First-principles data

[DFT (r2SCAN)] Ti₆Ga₂P (P6̄2m, no. 189), In(Ga) center, on 1 of 6 sublattice sites: lattice constant a = 6.993 Å, lattice constant c = 3.434 Å, mean distance from the doped site to its 9 nearest neighbours = 2.791 Å, change in volume per atom = 1.758 %
[r2SCAN+D3(BJ)] RhNi₃Se₈ (P3̄m1, no. 164): lattice constant a = 7.163 Å, lattice constant c = 4.953 Å, density = 6.872 g/cm³, mean distance to the nearest neighbour = 2.390 Å, mean spacing of the layers = 4.953 Å
[DFT (r2SCAN)] Ni3Ti-type TiPd₃, Hf(Ti) center (site 1 of 2), on 1 of 12 sublattice sites: lattice constant a = 5.516 Å, lattice constant c = 9.015 Å, mean distance from the doped site to its 12 nearest neighbours = 2.786 Å, change in volume per atom = 0.621 %
[DFT (r2SCAN)] K₂YSbSe₄ (P2/m, no. 10), N(Se) center (next to 1 Sb and 2 Y), on 1 of 16 sublattice sites: lattice constant a = 7.319 Å, lattice constant b = 4.164 Å, lattice constant c = 7.952 Å, mean distance from the doped site to its 3 nearest neighbours = 2.193 Å, change in volume per atom = -0.953 %
[DFT (r2SCAN)] ScInMn2O6 (R3), Ge substituting for In, 1 in 4: lattice constant a = 5.206 Å, lattice constant c = 14.06 Å, mean distance from the doped site to its 6 nearest neighbours = 1.941 Å, change in volume per atom = -0.457 %
[DFT (r2SCAN)] Cu₆In₂SnSb (Pmm2, no. 25): lattice constant a = 4.342 Å, lattice constant b = 5.245 Å, lattice constant c = 7.517 Å, density = 8.258 g/cm³, mean distance to the nearest neighbour = 2.550 Å, mean distance from Cu to its 11 nearest neighbours = 2.767 Å
[hybrid DFT (HSE06)] Sr₂Cu₂ZnO₂Se₂ (I4/mmm, no. 139): lattice constant a = 4.063 Å, lattice constant c = 18.50 Å, density = 6.063 g/cm³, mean distance to the nearest neighbour = 2.375 Å, shortest distance between two atoms = 2.031 Å [experiment: a = 4.065, c = 18.375 Å (powder neutron diffraction)]
[DFT (r2SCAN)] RhPt₂Zn₄ (I4/mmm, no. 139): lattice constant a = 5.808 Å, lattice constant c = 6.319 Å
[DFT (r2SCAN)] Sr₃Sn₂O₇ (Cmcm, no. 63), K(Sr) center (5-fold site), on 1 of 12 sublattice sites: lattice constant a = 20.54 Å, lattice constant b = 5.800 Å, lattice constant c = 5.741 Å, mean distance from the doped site to its 5 nearest neighbours = 2.780 Å, change in volume per atom = 0.376 %
[DFT-PBEsol] LaZn₃In (C2/m, no. 12), Mg(Zn) center (4-fold site), on 1 of 18 sublattice sites: lattice constant a = 6.188 Å, lattice constant b = 10.82 Å, lattice constant c = 6.164 Å, mean distance from the doped site to its 4 nearest neighbours = 2.673 Å, change in volume per atom = 1.222 %
[DFT (r2SCAN)] Ta₂WMoN₄ (P2/m, no. 10): lattice constant a = 4.923 Å, lattice constant b = 2.909 Å, lattice constant c = 5.794 Å
[DFT (r2SCAN)] Mn2FeCoN4 (I-4), Ni substituting for Mn (site 1 of 2), 1 in 8: lattice constant a = 4.218 Å, lattice constant c = 8.444 Å, mean distance from the doped site to its 4 nearest neighbours = 1.891 Å, change in volume per atom = 0.170 %
[hybrid DFT (HSE06)] ordered Cd₀.₈Hg₀.₂S (Imm2, no. 44): lattice constant a = 4.171 Å, lattice constant b = 20.85 Å, lattice constant c = 5.898 Å, density = 5.247 g/cm³, mean distance to the nearest neighbour = 2.552 Å, shortest distance between two atoms = 2.550 Å [experiment: Cd0.8Hg0.2S (phase not stated): density = 5.492 g/cm³ (orthorhombic, X-ray density from lattice parameters)]
[DFT (r2SCAN)] Sr2Ag4Zn3In (C222), Hg substituting for Zn (8-fold site), 1 in 9: lattice constant a = 6.368 Å, lattice constant b = 6.392 Å, lattice constant c = 11.20 Å, mean distance from the doped site to its 8 nearest neighbours = 3.078 Å, change in volume per atom = 1.078 %
[DFT-PBEsol] Co₂PtNi₂Al₃ (Cmmm, no. 65): lattice constant a = 8.206 Å, lattice constant b = 8.252 Å, lattice constant c = 2.798 Å
[DFT (r2SCAN)] Zr₂TaSiC₄ (P3m1, no. 156), Ga(Si) center, on 1 of 4 sublattice sites: lattice constant a = 3.441 Å, lattice constant c = 11.28 Å, mean distance from the doped site to its 4 nearest neighbours = 2.176 Å, change in volume per atom = 1.025 %
[DFT (r2SCAN)] Rh₃Ni₄ (I4/mmm, no. 139): lattice constant a = 2.614 Å, lattice constant c = 24.94 Å, density = 10.59 g/cm³, mean distance to the nearest neighbour = 2.519 Å, shortest distance between two atoms = 2.475 Å
[DFT (r2SCAN)] CsAg₂Br₃ (Cmcm, no. 63), Cl(Br) center (4-fold site), on 1 of 12 sublattice sites: lattice constant a = 10.58 Å, lattice constant b = 13.47 Å, lattice constant c = 5.807 Å, mean distance from the doped site to its 4 nearest neighbours = 2.742 Å, change in volume per atom = -0.881 %
[DFT-PBEsol] Fe₃Co₃Pt₂Ni₂ (Pm, no. 6), Pd(Pt) center (14-fold site), on 1 of 6 sublattice sites: lattice constant a = 6.383 Å, lattice constant b = 2.725 Å, lattice constant c = 6.766 Å, mean distance from the doped site to its 14 nearest neighbours = 2.717 Å, change in volume per atom = -0.116 %
[DFT (r2SCAN)] LaYPd₆ (P4/mmm, no. 123): lattice constant a = 4.157 Å, lattice constant c = 8.277 Å
[r2SCAN+D3(BJ)] Al2NP (R3m), Si substituting for N, 1 in 7: lattice constant a = 3.476 Å, lattice constant c = 17.72 Å, mean distance from the doped site to its 4 nearest neighbours = 2.368 Å, change in volume per atom = 4.422 %
[DFT (r2SCAN)] La₂Pt₃AgSi₄ (P4̄m2, no. 115), Ge(Si) center (site 1 of 3), Ge doping level: 25%: lattice constant a = 4.349 Å, lattice constant c = 9.996 Å, mean distance from the doped site to its 4 nearest neighbours = 2.486 Å, change in volume per atom = 1.562 %
[DFT (r2SCAN)] cubic potassium tantalum oxide, Ag(Ta) center, Ag doping level: 12.5%: lattice constant a = 3.996 Å, mean distance from the doped site to its 6 nearest neighbours = 2.057 Å, change in volume per atom = 0.446 %
[DFT (r2SCAN)] Ga₆PSb₅ (P3m1, no. 156): lattice constant a = 4.246 Å, lattice constant c = 21.03 Å